| Crystal | Space group | Case | Theory | Remark | Result | experiment |
|---|---|---|---|---|---|---|
| KNbS3 | R3m | - | MACE-MPA-0+D3(BJ) (machine-learned potential) | without LO-TO splitting | highest zone-center phonon 373 cm⁻¹ | - |
| Pb3Hf3N8 | Imm2 | lattice parameters set to Zr3Hf3N8 values | GGA-PBE | - | mean distance to the nearest neighbour 2.121 Å; mean distance from the Pb site to its first shell of neighbours 2.231 Å | - |
| Ru4IrNi3 | Fmm2 | - | GGA-PBEsol | - | lattice constant a 5.264 Å; lattice constant b 8.276 Å; lattice constant c 9.148 Å; density 12.88 g/cm³; mean distance to the nearest neighbour 2.555 Å; shortest distance from Ir to its first shell of neighbours 2.587 Å | - |
| OsSe2 | Pa-3 | - | GGA-PBEsol | - | volume 17.5 Å³ per atom | volume = 17.52 Å³/atom (diffraction) |
| LaBi2FeO6 | R3 | - | GGA-PBEsol | - | magnetic moment 0.50 μB per atom | - |
| AgIn2 | R3m | - | vdW-DF-cx | - | density of states within about 0.2 eV of the Fermi level 0.395 states/eV per atom; mean Fermi velocity 9.601 10⁵ m/s | - |
| CoAgCuPd | P3m1 | ε_biax = +2.4% in the (0001) plane | GGA-PBE | - | magnetic moment 0.51 μB per atom | - |
| GaAlN2 | P3m1 | P3m1 order with 50% unlike pairs | GGA-PBE | - | lattice constant a 3.172 Å; lattice constant c 20.57 Å; density 4.623 g/cm³; mean distance to the nearest neighbour 1.922 Å | - |
| Si3C5 | - | sheet, +0.8% biaxial strain in its plane | HSE06@PBE | - | theoretical band gap 1.68 eV | - |
| Pt3S4Se2 | P-3m1 | ε_biax = +3% in the (0001) plane | rVV10 | - | lattice constant a 3.796 Å; lattice constant c 14.59 Å; density 7.947 g/cm³; mean distance to the nearest neighbour 2.501 Å; shortest distance from S to its first shell of neighbours 2.479 Å; longest distance from S to its first shell of neighbours 2.492 Å | - |
| ordered Sn0.25Si0.75O2 | C2 | lattice parameters set to GeSi3O8 values | GGA-PBEsol | doubtful | electron effective mass 0.70 electron masses | - |
| TiTa2AlC2 | P3m1 | +1.12% shear strain between [11-20] and [0001] | GGA-PBEsol | - | density of states within about 0.4 eV of the Fermi level 0.332 states/eV per atom; energy relative to the unstrained cell 0.834 meV/atom; shear stress 1.852 GPa | - |
| MnFe2Pd3Ni6 | Pmm2 | ε_biax = +0.8% in the (001) plane | vdW-DF-C09 | - | density of states within about 0.4 eV of the Fermi level 0.816 states/eV per atom; spin polarisation near the Fermi level -41.18 %; largest spin moment on one atom 3.361 μB | - |
| Sr2AlSbO6 | Fm-3m | - | GGA-PBE | - | static dielectric constant 20.8 | - |
| ordered K1.5Li0.5O | Pn-3m | - | GGA-PBEsol | - | volume 18.8 Å³ per atom | - |
| NbSiC2 | P3m1 | - | PET-OMat-S (machine-learned potential) | - | formation energy 0.06 eV per atom | - |